Crystal	Symmetry	Case	Method	Remark	Result	lab value
FeNiF₄	Cmmm	(010) face, 13.4 Å film	DFT (PBEsol)	-	net moment 1.00 μB per atom	-
rutile vanadium(IV) oxide	P4₂/mnm	(100) face, 6.8 Å film	DFT (PBEsol)	-	net moment 0.33 μB per atom	-
AuBr	P42/ncm	sheet, 4 layers	DFT-LDA	-	mean electron mass 0.67 electron masses	-
Zr4Al2CS	P-3m1	N substituting for C, 1 in 4	DFT (PBE)	doubtful: it includes the strain energy of another functional's geometry	substitution energy -2.17 eV	-
wurtzite zinc monosulfide	-	P_S center, 1 in 18	r2SCAN meta-GGA	-	lattice constant a 3.798 Å; lattice constant c 6.273 Å; mean distance from the doped site to its 4 nearest neighbours 2.310 Å; change in volume per atom 0.149 %	-
Nb₂O₅ (diniobium pentoxide)	Pmmn	-	DFT (PBEsol)	-	volume 13.9 Å³ per atom	Nb2O5 (C2/c): volume = 11.91 Å³/atom (diffraction)
alpha-LiAlO2	R-3m	(11-20) surface, 7.1 Å film	HSE06@PBE	-	ionization potential 7.01 eV	-
ordered Ge₀.₇₅Si₀.₂₅	P1̄	Mn_Si center, 1 in 8	DFT (PBEsol)	-	net spin moment of the cell 3 μB; largest spin moment on one atom 2.971 μB	-
ordered Zr₀.₅Ti₀.₅Si	P2₁/m	-	DFT (PBEsol)	-	energy of formation -0.91 eV per atom	-
PdNi	C2/m	Ag_Ni center, 5.56% Ag	DFT (PBEsol)	-	lattice constant a 8.791 Å; lattice constant b 2.673 Å; lattice constant c 4.467 Å; mean distance from the doped site to its 12 nearest neighbours 2.675 Å; change in volume per atom 1.395 %	-
SnGeS4	I41/a	-	PET-OMat-S+D3(BJ) (machine-learned potential)	-	energy of formation -0.43 eV per atom	-
wurtzite gallium mononitride	-	(101̄0) face, 11.2 Å film	LAK	-	ionization potential 5.95 eV	GaN (P63mc): ionisation energy = 7.5 eV (p-type; sum of electron affinity and band gap)
ZrSn₂S₆	-	P_S center (next to 1 Sn and 2 Zr) in a sheet, 8.33% P	DFT-LDA	-	electron affinity 6.06 eV	-
CdSnI₃Br	Cm	-	DFT-LDA	-	volume 34.9 Å³ per atom	-
wurtzite gallium monophosphide	P6₃mc	(112̄0) face, 7.8 Å film	HSE06@PBE	-	ionization potential 5.98 eV	GaP (F-43m): ionisation energy = 6.01 eV
ordered PtGe₀.₅Si₀.₅	-	(100) thin film, about 8 Å thick ({110} on the underlying tetragonal axes), with Ti for the outermost Ge	r2SCAN meta-GGA	-	work function 4.61 eV	-